DFT results

1T-PtS2 (P-3m1) by SevenNet-l3i5+D3(BJ) (machine-learned potential) -> V/N 18 Å3/atom; vs experiment: volume = 18.26 Å³/atom (diffraction)
TiZrSnC (P63mc, no. 186) by GGA-PBEsol -> bulk elastic modulus 142 GPa
VRuAs (F-43m, no. 216) by HSE -> calculated bandgap energy 1.2 eV
KHg2InSe4 (I222), +3% shear strain between [100] and [010] by HSE -> calculated bandgap energy 2.2 eV
YCuO3 (R-3c, no. 167) by r²SCAN -> V/N 11 Å3/atom
Al4P3As (Amm2) by PET-OMat-S (machine-learned potential) -> G_VRH 44.90 GPa, E_Hill 113.2 GPa, ν (Hill average) 0.261, theoretical Vickers hardness (Hv, empirical model) 6.780 GPa, aggregate compressional wave velocity VP 7.219 km s⁻¹, isotropic aggregate VS 4.107 km s⁻¹
Zn6Te5Se (Cm, no. 8) by r²SCAN -> enthalpy of formation -0.6 eV/atom
MgCd4Se5 (R3m), +2.4% biaxial strain in the (0001) plane by HSE -> min. optical phonon freq. at Γ (imag. as negative) 27.01 cm^-1
CdAu5Al (P4/mmm, no. 123) by PET-OMat-S (machine-learned potential) -> C44 34.15 GPa, ν (Hill average) 0.399, aggregate compressional wave velocity VP 3.107 km s⁻¹, isotropic aggregate VS 1.272 km s⁻¹, Debye temperature from elastic constants 161.5 K
δ-Sb2Te, (0001)-plane biaxial strain: +3% by rVV10 -> min. optical phonon freq. at Γ (imag. as negative) 25.49 cm^-1
CaZn2As2 (P-3m1, no. 164) by GGA-PBEsol -> bulk elastic modulus 64 GPa
Ti3RuAg4 (P4/mmm, no. 123) by OFR2 -> magnetic moment per atom 0.1 μB per atom
CaCuGeH (P4/nmm) by MACE-MPA-0 (machine-learned potential) -> V/N 16 Å3/atom
Hf3Si (Pm-3m, no. 221), in the Ti3Si lattice by AM05 -> mean density of states in a window of roughly ±0.2 eV centred on EF 0.830 states/eV per atom, average Fermi velocity 4.603 10⁵ m/s
ZnHfN2 (P3m1, no. 156) by r2SCAN+rVV10 -> V/N 12 Å3/atom
tialite (dialuminium titanium pentaoxide), uniaxially strained by -1.2% along [010] by r²SCAN -> calculated bandgap energy 3.4 eV
Ca4Fe (Pm-3m), on the lattice of Ca4Pt by HISS (remark: doubtful: the run may have ended in a false, metastable or unconverged electronic or spin state) -> mean density of states in a window of roughly ±0.2 eV centred on EF 0.655 states/eV per atom, near-EF spin polarization -11.76 %, highest spin moment of any atom 2.971 Bohr magnetons
GeGa2O4 (Ama2, no. 40) by GGA-PBEsol -> V/N 15 Å3/atom
PtAlF6 (C2/m, no. 12) by r²SCAN (remark: doubtful: it includes the strain energy of another functional's geometry) -> enthalpy of formation -2.4 eV/atom
CsGaTe2 (P42/m) by r²SCAN -> calculated bandgap energy 1.8 eV
rock-salt SbAl (Fm-3m) by GGA-PBEsol -> D_calc 5.339 g/cm^3, average nearest-neighbor distance 2.849 Å, lattice parameter along the a axis 5.699 Å, mean distance d_avg of the 12 nearest atoms from the Sb site 3.439 Å; vs experiment: SbAl (F-43m): density = 4.218 g/cm³ (298 K)
tetragonal zircon BiVO4 (I41/amd) by WC (remark: doubtful: it includes the strain energy of another functional's geometry) -> enthalpy of formation -2.0 eV/atom
platinum digermanide (PtGe2) (Fm-3m, no. 225), in the PtSn2 lattice by optB86b-vdW -> min. optical phonon freq. at Γ (imag. as negative) 72.14 cm^-1
BaSn2S3 (I4/mmm, no. 139) by r2SCANh -> calculated bandgap energy 1.0 eV
CaNi4AsP2 (P4/mmm, no. 123) by HSE -> mean density of states in a window of roughly ±0.2 eV centred on EF 0.406 states/eV per atom, G_VRH 63.47 GPa, E_Hill 166.1 GPa, C11 243.2 GPa, C12 81.90 GPa, C13 100.5 GPa
Cu2Ge3O8 (C2/m) by HSE (remark: not the ground state; doubtful: two programs disagree under PBEsol) -> magnetic moment per atom 0.2 μB per atom
Ca2BiSb2 (Immm, no. 71) by TM -> mean density of states in a window of roughly ±0.2 eV centred on EF 0.402 states/eV per atom
AuNi2Zn (I-4m2, no. 119) by r²SCAN -> mean density of states in a window of roughly ±0.2 eV centred on EF 1.039 states/eV per atom, average Fermi velocity 2.449 10⁵ m/s
Hf2ZrN (Immm, no. 71) by PET-OMat-S (machine-learned potential) -> min. optical phonon freq. at Γ (imag. as negative) 108.4 cm^-1
γ-TeO2 (P212121), -1.2% uniaxial strain along [100] by GGA-PBEsol (remark: without LO-TO splitting) -> top zone-centre optical mode 776 cm^-1; vs experiment: unstrained TeO2 (alpha-TeO2 tetragonal, P41212): highest zone-centre phonon = 784 cm⁻¹ (single crystal, polarized Raman)
YScAu (I4mm) by OFR2 -> calculated bandgap energy 0.0 eV
CsCl-type barium monotelluride by GGA-PBEsol -> V/N 36 Å3/atom; vs experiment: BaTe (Fm-3m): volume = 42.62 Å³/atom (diffraction)